cubic Laves phase YIr2 was studied in LDA (VWN), where its density of states within about 0.4 eV of the Fermi level equals 0.768 states/eV per atom.
the ZnTe (110) surface (space group F-43m, No. 216) (4.4-Å-thick slab) was studied in GGA-PBE, where its ionization energy equals 5.40 eV. In experiments on it, the ionisation energy is 5.76 eV ((110) face).
Within SevenNet-l3i5 (machine-learned potential), orthorhombic SrSnO3 (space group Pnma) is found to have a formation energy of -2.22 eV per atom.
In5GaSe6 (space group Cm, No. 8) was studied in r2SCAN+D3(BJ), where its lattice constant a equals 16.95 Å, its lattice constant b equals 3.971 Å, its lattice constant c equals 12.41 Å, its density equals 5.385 g/cm³, its mean distance to the nearest neighbour equals 2.594 Å and its β of the conventional cell equals 124.4 °.